At the DFT-r2SCAN level, Zn₂Pb₂SeTe₃ in P-4m2 shows a cell volume per atom of 35 Å³/atom.
At the DFT-HSE06 level, Cs₄F₃Br in Pmmm shows a cell volume per atom of 34 Å³/atom.
According to DFT (LDA), rock-salt uranium monoarsenide has a cell volume per atom of 22 Å³/atom. When it is measured, the volume is 23.96 Å³/atom (diffraction).
According to SevenNet-0 (machine-learned potential), SnTi₃ in Pm-3m (+1.6% (001) biaxial strain) has a cell volume per atom of 18 Å³/atom.
According to Stillinger-Weber (force field), Zn₄HgSSe₄ in R3m has a cell volume per atom of 23 Å³/atom.
At the SevenNet-l3i5 (machine-learned potential) level, niobium hemicarbide (Nb₂C) in P-3m1 shows a cell volume per atom of 14 Å³/atom.
According to HISS, Zn₄Ag₄Pd in I4/mmm has a cell volume per atom of 16 Å³/atom.
According to MACE-MPA-0 (machine-learned potential), Nb₃TiC₂P₂ in P3m1 has a cell volume per atom of 13 Å³/atom.
According to MACE-MPA-0 (machine-learned potential), Al₂Bi₃ScO₉ in C2/m has a cell volume per atom of 12 Å³/atom.
According to LC-ωPBE+SOC, AuCa₂P in R3m has a cell volume per atom of 27 Å³/atom.
At the HSE06+D3(BJ) level, C₆H₁₆Cu₂N₂O₁₂ in P-1 (at p = 0.5 GPa) shows a cell volume per atom of 9 Å³/atom. In experiments on C6H16Cu2N2O12 (P-1) at ambient pressure, the volume is 9.22 Å³/atom (293 K, diffraction).
According to DFT-r2SCAN, Co₄Sc₃Si₄ in Immm has a cell volume per atom of 14 Å³/atom.
At the rev-vdW-DF2 level, Ge₂Ga₂Se₅ in P-3m1 shows a cell volume per atom of 22 Å³/atom.
According to PET-OMat-S (machine-learned potential), Zr5N4 in R-3m (at 10 GPa) has a cell volume per atom of 13 Å³/atom.
According to DFT-PBEsol, CuIrTi₂Hf₂ in P4/mmm (-3.6% (001) biaxial strain) has a cell volume per atom of 16 Å³/atom.
At the PET-OMat-S (machine-learned potential) level, alpha-Zn2V2O7 in C2/c shows a cell volume per atom of 14 Å³/atom. As measured, Zn2V2O7 (C2/m) has a volume of 12.71 Å³/atom (diffraction).
According to DFT-PBEsol, InTlB₂O₆ in R-3 has a cell volume per atom of 11 Å³/atom.
According to DFT-PBEsol, Al₂Ag₂STe₃ in P1 (ordering with P1 symmetry, 50% of pairs unlike) has a cell volume per atom of 27 Å³/atom.
According to DFT-HSE06, Cd₃MgS₃Se in Pmmm has a cell volume per atom of 20 Å³/atom.
At the PET-OMat-S (machine-learned potential) level, HfAg₂Cs₂Se₄ in C222 shows a cell volume per atom of 33 Å³/atom.
At the DFT-PBEsol level, MgAuPd₂ in P4₂/mmc (uniaxial strain ∥ [110]: +0.5%) shows a cell volume per atom of 16 Å³/atom.
According to SevenNet-l3i5 (machine-learned potential), HfGa₂O₅ in Cmcm has a cell volume per atom of 12 Å³/atom.
At the DFT-r2SCAN level, AuPtTaMg in P4/nmm shows a cell volume per atom of 17 Å³/atom.
According to optB86b-vdW, BiSc₂Se in Pmmn has a cell volume per atom of 23 Å³/atom.